Computed values

In experiments on InO2H (Pmn21), the optical gap is 3.7 eV (at an unstated temperature, by diffuse reflectance, on a powder). We ran HSE on InO2H in Pmn2_1 and found that its calculated bandgap energy is 3.61 eV.
We ran RPBE on Sr3Nb3Mo4S14F3 in P1 (compare: mixture) and found that its RPBE equilibrium volume is 21.18 A^3/atom and its formation energy computed using the RPBE functional is -1.515 eV atom⁻¹.
We ran r²SCAN with the gap of HSE06, with independent particles on MnNi2S3 in P6_3/mmc and found that its imaginary refractive index k of the film at 193 nm is 1.34 and its film refractive index at 193 nm is 2.44.
When CdP2 in P4_32_12 is calculated with HSE, the calculated E_g^dir is 0.50 eV.
We ran r²SCAN on CuCo2HoB2 in Cmmm (remark: 4f moments left out) and found that its max. atomic moment is 0.62 μB, its saturation magnetisation μ_0M_s is 0.00 T, its abs((N_↑ − N_↓)/(N_↑ + N_↓)) at E_F is 0.00 % and its FM stabilisation energy against the most favourable competing order is -14.5 meV per magnetic atom.
When LiLaCu2O4 in I4/mmm is calculated with HSE06 with spin-orbit coupling where it matters, averaged at 300 K (remark: without spin-orbit coupling), the average effective mass of holes with the HSE06 hybrid functional is 0.67 m0.
We ran r²SCAN+rVV10 on Au3NbTe4 in P-43m (temperature: 300) and found that its lattice thermal conductivity along the c axis at 300 K (BTE, r2SCAN) is 2.64 W/mK.
We ran Boltzmann equation in r²SCAN on SnPtO4 in I4_1md and found that its off-diagonal fraction κ_OD/κ_L at 300 K (BTE, r2SCAN) is 2.33 %, its max/min LTC anisotropy at 300 K (DFT-r2SCAN + BTE) is 1.50, its κ_lat along the lowest-conductivity axis (T = 300 K, BTE, r²SCAN) is 16.69 W/mK, its mean relative phonon linewidth at 300 K (BTE, r2SCAN) is 0.83 % and its directionally averaged lattice contribution to the thermal conductivity at 300 K (DFT, r2SCAN) is 19.5 W/mK.
We ran r²SCAN on Ge5P6(100) surface in P2_1/m and found that its ionization potential is 5.28 eV.
When BiSbS3 in Pnma is calculated with a thermal average over PBEsol's bands (fitted to HSE06's, with spin-orbit coupling), the electron conductivity mass m*_c is 0.50 m0.
When Mn3LiGe2Te6 in C2/m is calculated with r²SCAN, the mass density is 5.96 g/cm³, the ΔE vs. competing phases is 65 meV atom⁻¹, the cohesive energy of the solid is 3.14 eV atom⁻¹ and the DOS at the Fermi level is 0.27 per eV per atom.
When Cu2NiTi in I4/mmm is calculated with r²SCAN, the modulus of rigidity (G) is 65 GPa and the Young's modulus E is 173 GPa.